{"compound": "VMoCu14", "space_group": "Imm2", "system": "on the lattice of VMoNi14", "method": "r²SCAN+rVV10", "magnetization M [μB/atom]": 0.1}
{"compound": "Ru4Co5Ni", "space_group": "P-6m2, hexagonal", "method": "PBEsol", "magnetization M [μB/atom]": 0.8}
{"compound": "MoMnIrGe", "space_group": "F-43m, cubic", "system": "uniaxial strain ∥ [001]: +2%, transverse dimensions constant", "method": "LDA", "magnetization M [μB/atom]": 0.5}
{"compound": "ordered LaCo2Si0.5Ge0.5N", "space_group": "Amm2, orthorhombic", "system": "magnetic ordering: ferromagnetic", "method": "HSE06", "magnetization M [μB/atom]": 0.6}
{"compound": "Mn3Si2", "space_group": "R-3m, rhombohedral", "method": "r²SCAN", "magnetization M [μB/atom]": 1.0}
{"compound": "Fe10CoPd", "space_group": "C2/m, monoclinic", "system": "uniaxial strain ∥ [010]: +2%, transverse dimensions constant", "method": "r²SCAN+rVV10", "magnetization M [μB/atom]": 2.5}
{"compound": "uranium nitride bromide", "space_group": "P4/nmm, tetragonal", "method": "vdW-DF2", "magnetization M [μB/atom]": 0.7}
{"compound": "ordered TiTa0.5Nb0.5NiAl5", "space_group": "I4/mmm, tetragonal", "method": "HISS", "magnetization M [μB/atom]": 0.4}
{"compound": "LaV2O6", "space_group": "C2/m", "system": "+3% biaxial strain in the (010) plane, other dimensions held", "method": "vdW-DF2", "magnetization M [μB/atom]": 0.1}
{"compound": "V3S2Se4", "space_group": "P3m1, trigonal", "method": "LDA", "magnetization M [μB/atom]": 0.2}
{"compound": "FeRhPt", "space_group": "I4mm", "system": "+1.2% shear strain between [001] and [100]", "method": "PBEsol", "remark": "not the ground state", "magnetization M [μB/atom]": 1.0}
{"compound": "manganese(II) iodide", "space_group": "C2/m, monoclinic", "system": "with the lattice vectors of MnAt2", "method": "optB86b-vdW", "magnetization M [μB/atom]": 0.0}
{"compound": "WCr2PtC", "space_group": "P4/mmm, tetragonal", "method": "AM05", "magnetization M [μB/atom]": 0.0}
{"compound": "YFeIn5", "space_group": "P4/mmm, tetragonal", "method": "LDA", "remark": "not the ground state", "magnetization M [μB/atom]": 0.2}
{"compound": "RhCo6Al", "space_group": "P-6m2", "method": "vdW-DF2", "magnetization M [μB/atom]": 1.1}
{"compound": "Eu3Sn2Se2Te3", "space_group": "C2/m, monoclinic", "method": "HSE06", "magnetization M [μB/atom]": 2.1}
{"compound": "LaMnGe", "space_group": "Pmmn, orthorhombic", "system": "parallel spins", "method": "HISS", "magnetization M [μB/atom]": 1.3}
{"compound": "La2MnO4", "space_group": "Fmmm, orthorhombic", "method": "r²SCAN", "magnetization M [μB/atom]": 0.7}
{"compound": "KSmSe2", "space_group": "R-3m, rhombohedral", "system": "with the lattice vectors of KSmTe2", "method": "PBEsol", "magnetization M [μB/atom]": 1.2}
{"compound": "L12 FePt3", "system": "+1.6% biaxial strain parallel to (001), zero out-of-plane strain", "expt.": "unstrained Fe0.25Pt0.75 (alloy, Fm-3m): saturation moment per atom 0.94 μB (4.2 K, magnetization)", "method": "r²SCAN", "remark": "not the ground state", "magnetization M [μB/atom]": 1.3}
{"compound": "RbBiV2O6", "space_group": "I-42m", "method": "PBEsol", "magnetization M [μB/atom]": 0.1}
{"compound": "iron monosilicide", "space_group": "F-43m, cubic", "expt.": "FeSi (phase not stated): saturation moment per atom 0.1 μB (5 K, disordered alloy, per Fe atom, magnetisation measurements)", "method": "HSE06", "magnetization M [μB/atom]": 1.2}
{"compound": "FeCo5Cd2", "space_group": "I4/mmm, tetragonal", "method": "PBEsol", "magnetization M [μB/atom]": 1.2}
{"compound": "Sc2TiGe", "space_group": "Cmcm, orthorhombic", "method": "AM05", "magnetization M [μB/atom]": 0.6}
{"compound": "Co2Pd3Pt3", "space_group": "Fmmm, orthorhombic", "method": "LDA", "remark": "not the ground state", "magnetization M [μB/atom]": 0.0}
{"compound": "Ta2FeCu", "space_group": "P4/mmm, tetragonal", "method": "HSE06", "magnetization M [μB/atom]": 0.3}
{"compound": "AgMnInTe3", "space_group": "Cm, monoclinic", "system": "magnetic moments in a 120° spiral", "method": "B3LYP", "magnetization M [μB/atom]": 0.0}
{"compound": "ZnCuAl4O8", "space_group": "F-43m, cubic", "method": "PBEsol+U", "magnetization M [μB/atom]": 0.1}
{"compound": "Cu2MnCl4", "space_group": "I-4, tetragonal", "method": "LDA+U", "magnetization M [μB/atom]": 0.7}
{"compound": "La2NiVO6", "space_group": "R-3, rhombohedral", "system": "external pressure of 4.5 GPa", "method": "MVS", "magnetization M [μB/atom]": 0.1}
{"compound": "PbMn2S6", "space_group": "P-31m, trigonal", "method": "PBEsol+SOC", "remark": "not the ground state", "magnetization M [μB/atom]": 0.5}
{"compound": "Ti2CoCu", "space_group": "P4/mmm, tetragonal", "system": "with the lattice vectors of Ti2CoAu", "method": "r²SCAN", "remark": "doubtful", "magnetization M [μB/atom]": 0.1}